compound, space group, case, theory, remark, volume [Å³ per atom], experiment
Al₈Fe₂CoMn, "P4/mmm, tetragonal", 1 + 1 superlattice, PET-OMat-S (machine-learned potential), -, 12.9, -
Ni₂Co₂VTaSi₆, "Pm, monoclinic", 1 + 1 superlattice, DFT-r2SCAN, -, 13.4, -
Cu6InSn, P-6m2, 1 + 1 superlattice, SevenNet-0 (machine-learned potential), -, 14.4, -
Ni₂MnHfLu, "Pmmm, orthorhombic", 1 + 1 superlattice, DFT-r2SCAN, -, 16.6, -
Cu₂Sc₃, "P3̄m1, trigonal", -, PET-MAD-S 1.6 (machine-learned potential), -, 19.5, -
Y2PdAg, Fm-3m, -, PET-OMAD-S (machine-learned potential), -, 21.7, -
2H delafossite cuprous aluminate, -, -, DFT-r2SCAN, -, 9.9, volume = 9.99 Å³/atom (diffraction)
VSr₂O₃, "P3̄m1, trigonal", -, DFT-r2SCAN, not the ground state, 14.2, -
CuPdTe₄, "P2/m, monoclinic", -, DFT-r2SCAN, -, 25.3, -
ZnFe₄Hf, "F4̄3m, cubic", -, SevenNet-l3i5 (machine-learned potential), -, 12.8, -
NiVGe, "P6̄m2, hexagonal", -, DFT-PBEsol, -, 12.6, -
Sn₃SSeTe, "Imm2, orthorhombic", -, PET-OMat-S (machine-learned potential), -, 28.8, -
CdTlAu₂Sc₄, "P4/mmm, tetragonal", 2 + 2 superlattice, DFT-r2SCAN, -, 20.9, -
In2As2TeSSe4, P3m1, 1 + 1 superlattice, rev-vdW-DF2, -, 25.1, -
CaSrO₂, "P3̄m1, trigonal", 3 + 3 superlattice, DFT-HSE06, -, 15.5, -
HgAu₂Li₂Hf, "Cm, monoclinic", -, DFT-PBEsol, -, 17.3, -